{"compound": "CsTlBr2", "space_group": "P-3m1", "method": "DFT-PBEsol", "Θ_D (elastic) [K]": 104.0}
{"compound": "β-MnO2", "space_group": "P42/mnm", "method": "DFT-PBE", "remark": "not the ground state; doubtful", "mean density of states in a window of roughly ±0.2 eV centred on E_F [states/eV per atom]": 0.121, "electron spin polarization in an energy window around E_F [%]": 77.25}
{"compound": "Al3BGa2N6", "space_group": "P31m, trigonal", "method": "PET-OMAD-S (machine-learned potential)", "atomic volume [Å^3/atom]": 9.8}
{"compound": "GaN4Sc2Y", "space_group": "I4/mmm, tetragonal", "system": "-3% equibiaxial strain in (100)", "method": "SevenNet-l3i5 (machine-learned potential)", "elastic strain energy [meV per atom]": 31.05, "direction-averaged in-plane stress σ_ip (positive for tension) [GPa]": -14.83}
{"compound": "HfS3Sn", "space_group": "Pnma, orthorhombic", "system": "-3% uniaxial strain parallel to [010]", "method": "HSEsol", "calculated band gap [eV]": 1.40}
{"compound": "AlAsInP", "space_group": "Pmm2, orthorhombic", "system": "+1.2% equibiaxial strain in (001)", "method": "DFT-PBE", "atomic volume [Å^3/atom]": 25.1}
{"compound": "NiPZr2", "space_group": "P21/m, monoclinic", "method": "MACE-MPA-0 (machine-learned potential)", "atomic volume [Å^3/atom]": 16.6}
{"compound": "Pt3S2Se4", "space_group": "P-3m1, trigonal", "system": "-0.75% uniaxial strain parallel to [11-20]", "method": "PBE+D3(BJ)", "remark": "doubtful", "mean density of states in a window of roughly ±0.2 eV centred on E_F [states/eV per atom]": 0.176}
{"compound": "Cd2SSe", "space_group": "R-3m", "system": "-1.6% biaxial strain in the (0001) plane", "method": "PET-OMat-S (machine-learned potential)", "atomic volume [Å^3/atom]": 21.8}
{"compound": "CdS6Zn5", "space_group": "P3m1, trigonal", "system": "+3% equibiaxial strain in (0001)", "method": "DFT-HSE06", "calculated band gap [eV]": 2.93}
{"compound": "Au2CuInSn", "space_group": "P3m1, trigonal", "system": "-3% equibiaxial strain in (11-20)", "method": "revPBE", "calculated band gap [eV]": 0.00}
{"compound": "NiPt2Ru", "space_group": "P4/mmm, tetragonal", "system": "-1.2% uniaxial strain parallel to [110]", "method": "DFT-PBE", "lowest Γ-point phonon frequency excluding acoustic modes (imaginary reported as negative) [cm-1]": 107.1}
{"compound": "SrCaNCl", "space_group": "R3m", "method": "DFT-PBEsol", "atomic volume [Å^3/atom]": 20.4}
{"compound": "gray arsenic", "space_group": "R-3m, rhombohedral", "expt.": "highest zone-centre phonon = 256 cm⁻¹ (at room temperature, by Raman spectroscopy, on a single crystal)", "method": "DFT-PBE", "remark": "without LO-TO splitting", "top zone-centre optical mode [cm-1]": 244}
{"compound": "HgMg2SeTe2", "space_group": "I-4m2, tetragonal", "system": "+1.2% equibiaxial strain in (001)", "method": "DFT-PBEsol", "elastic strain energy [meV per atom]": 0.956, "direction-averaged in-plane stress σ_ip (positive for tension) [GPa]": 0.408}
{"compound": "Mo2PdPt3", "space_group": "Pmm2, orthorhombic", "system": "+2% equibiaxial strain in (001)", "method": "DFT-PBEsol", "longest center-to-vertex distance in the Pt coordination polyhedron [Å]": 2.824, "ε_⊥ (normal to the (001) plane) [%]": -1.215}
{"compound": "Au3In3Ti2", "space_group": "Amm2, orthorhombic", "system": "pressure: 4.5 GPa", "method": "DFT-PBEsol", "mean density of states in a window of roughly ±0.2 eV centred on E_F [states/eV per atom]": 0.635}
{"compound": "Pt2Re2SbSn", "space_group": "R3m, rhombohedral", "method": "PW91", "net magnetization [Bohr magnetons per atom]": 0.39}
{"compound": "211 MAX phase vanadium aluminium carbide", "method": "DFT-PBE", "mean density of states in a window of roughly ±0.2 eV centred on E_F [states/eV per atom]": 0.557}
{"compound": "O6Pb2SbSc", "space_group": "P4/mmm, tetragonal", "method": "r²SCAN+rVV10", "formation energy per atom [eV/atom]": -2.07}
{"compound": "MgMnF4", "space_group": "Cmmm", "system": "+1% uniaxial strain along [010]", "method": "LDA (VWN)", "net magnetization [Bohr magnetons per atom]": 0.83}
{"compound": "BrCl2CsPb perovskite", "space_group": "P4/mmm, tetragonal", "system": "+1.5% uniaxial strain parallel to [001]", "method": "DFT-PBEsol", "hole effective mass (harmonic mean over directions) [m_e]": 0.169, "elastic strain energy [meV per atom]": 1.191, "applied uniaxial stress (σ > 0 for tension) [GPa]": 0.726}
{"compound": "ordered CdS0.125Se0.875", "space_group": "Pm, monoclinic", "method": "DFT (LDA)", "atomic volume [Å^3/atom]": 26.9}
{"compound": "GaMg10Tl", "space_group": "C2, monoclinic", "method": "revTPSS", "remark": "doubtful: it includes the strain energy of another functional's geometry", "formation energy per atom [eV/atom]": -0.03}
{"compound": "BiNiO3 (bismuth nickel oxide)", "space_group": "R3c, rhombohedral", "system": "-0.5% equibiaxial strain in (0001)", "method": "DFT-PBEsol", "elastic strain energy [meV per atom]": 0.665, "direction-averaged in-plane stress σ_ip (positive for tension) [GPa]": -1.559}
{"compound": "ScGa2AlO6", "space_group": "Cm", "system": "at 10 GPa", "method": "GW (G₀W₀@PBE)", "calculated E_g (direct) [eV]": 5.229}
{"compound": "InPbSe2", "space_group": "P4/mmm", "system": "on the lattice of InPbS2", "method": "AM05", "calculated band gap [eV]": 0.00}
{"compound": "AlGa5Se6", "system": "isolated sheet, +0.75% in-plane biaxial strain", "method": "PET-MAD-S 1.6+D3(BJ) (machine-learned potential)", "lowest Γ-point phonon frequency excluding acoustic modes (imaginary reported as negative) [cm-1]": 55.23}
{"compound": "CdPbSSe", "space_group": "P3m1, trigonal", "method": "DFT-PBE", "formation energy per atom [eV/atom]": -0.49}
{"compound": "NbW2", "space_group": "I4/mmm, tetragonal", "system": "-0.8% equibiaxial strain in (001)", "method": "DFT-r2SCAN", "calculated band gap [eV]": 0.00}
{"compound": "BGaNP", "space_group": "P3m1, trigonal", "method": "GW (G₀W₀@PBE)", "calculated E_g (direct) [eV]": 1.455}
{"compound": "ordered Si0.5Ge0.5", "space_group": "Ama2, orthorhombic", "system": "-0.8% uniaxial strain parallel to [100]", "method": "DFT (LDA)", "lowest Γ-point phonon frequency excluding acoustic modes (imaginary reported as negative) [cm-1]": 71.48}